Computed values

r²SCAN+rVV10 run on monoclinic As3BeLiSr3 (P21/m, #11) finished: energy of formation = -1.16 eV per atom
r²SCAN+rVV10 run on Nb2CS MAX phase (P63/mmc) finished: energy of formation = -0.97 eV per atom
DFT-r2SCAN run on ScCoInAl4 (P4/mmm) finished: energy of formation = -0.42 eV per atom
r²SCAN+U run on monoclinic BaO2Zn (C2/c, #15), no spin finished: energy of formation = -2.24 eV per atom
DFT-r2SCAN run on tetragonal FeLiP2Zn (P-4m2, #115) finished: energy of formation = -0.34 eV per atom
DFT-r2SCAN run on monoclinic Cu2Ge2Pa (C2/m, #12) finished: energy of formation = -0.33 eV per atom
r²SCANh run on tetragonal NO3Sr2Ta (I4mm, #107) finished: energy of formation = -2.73 eV per atom
DFT-r2SCAN run on monoclinic MnNb2O7 (C2/c, #15) finished: energy of formation = -2.57 eV per atom
r²SCAN+U run on monoclinic KNaO6V2 (C2, #5) finished: energy of formation = -2.39 eV per atom
DFT-HSE06 run on rhombohedral As2BaRb2 (R3m, #160) finished: energy of formation = -0.69 eV per atom
DFT-r2SCAN run on tetragonal Cu2HoSi2 (I4/mmm, #139) finished: energy of formation = -0.63 eV per atom
DFT-r2SCAN run on rhombohedral As2Mn2Sr3Te2 (R-3m, #166) finished: energy of formation = -1.38 eV per atom
DFT-r2SCAN run on Er2NiGe6 (Amm2) finished: energy of formation = -0.53 eV per atom
DFT-r2SCAN run on Os2SbAsTe2 (P21) finished: energy of formation = -0.18 eV per atom
DFT-r2SCAN run on tetragonal BC5K (I-4m2, #119) finished: energy of formation = 0.66 eV per atom
DFT-PBE run on trigonal Cu2GeSe3 (P3, #143) finished: energy of formation = -0.18 eV per atom [observed: Cu2GeSe3 (Cc): formation enthalpy = -170 kJ/mol (at 298 K, by electromotive force measurements)]
r²SCAN+rVV10 run on orthorhombic Br2InSe2Y (Pmm2, #25) finished: energy of formation = -1.45 eV per atom
r²SCAN+U run on ZnCoMn2O4 (P-42m) finished: energy of formation = -1.70 eV per atom
DFT-r2SCAN run on Tl3Fe5O9 (C2) finished: energy of formation = -1.38 eV per atom
DFT-r2SCAN run on tetragonal Er2ReSi3Ti2 (I4/m, #87) finished: energy of formation = -0.65 eV per atom
DFT-r2SCAN run on orthorhombic FeMoP (Pnma, #62) finished: energy of formation = -0.46 eV per atom
DFT-r2SCAN run on NaPF6 (P-31c) finished: energy of formation = -2.96 eV per atom
r²SCAN+rVV10 run on monoclinic Na2NiO6Os (P21/c, #14) finished: energy of formation = -1.41 eV per atom
r²SCAN+rVV10 run on cubic SbSe3Tl3 (P213, #198) finished: energy of formation = -0.42 eV per atom